DFT results

Crystal & Space group & Theory & Remark & Formation enthalpy [eV per atom] & observed \\
\hline
TiBr4 & Pa-3 & vdW-DF2 & - & -1.29 & formation enthalpy -616.7 kJ/mol (298 K) \\
KCu₄AsS₄ & P2₁, monoclinic & LAK & - & -0.52 & - \\
C16 Zr₂Ni & I4/mcm, tetragonal & PBE & - & -0.34 & formation enthalpy -112 kJ/mol (powder, calorimetry) \\
NiNb₂O₆ & Pbcn, orthorhombic & r2SCAN+U & - & -2.65 & - \\
alpha-La₂S₃ & - & rev-vdW-DF2 & - & -2.32 & formation enthalpy -1184.1 kJ/mol (rhomb, 298 K) \\
red bronze KMo₃O₉ & - & r2SCAN+U & - & -2.00 & - \\
AlSb & F4̄3m, cubic & r2SCANh & - & -0.31 & formation enthalpy -50.2 kJ/mol, or -0.26 eV/atom (cubic, 298 K) \\
anti-CdCl2-type Y₂C & - & vdW-DF2 & - & -0.34 & - \\
NaMgF₃ & Pnma, orthorhombic & r2SCANh & - & -3.55 & formation enthalpy -1702 kJ/mol (powder, 298 K, precipitation calorimetry) \\
Mg₃Cd & P6₃/mmc, hexagonal & HSE06+D3 & - & -0.08 & formation enthalpy -22.6 kJ/mol for Mg3Cd (298 K) \\
Sc₅Sn₃ & P6₃/mcm, hexagonal & HSEsol & - & -0.80 & - \\
cotunnite-type SnCl₂ & Pnma, orthorhombic & B3LYP & it relaxed far from the starting structure & -1.08 & formation enthalpy -325 kJ/mol (298 K) \\
zircon-type YAsO4 & I41/amd & r2SCAN0 & - & -2.67 & - \\
HfAg & P4/nmm & r2SCAN & - & -0.12 & - \\
Nb2C & Pnma & optB86b-vdW & - & -0.55 & Nb2C (phase not stated): formation enthalpy -185.8 kJ/mol, or -0.6419 eV/atom (298 K) \\
SrAl2O4 & P21 & LDA & - & -3.37 & formation enthalpy -2325 kJ/mol (298 K, Barin's thermochemical tables) \\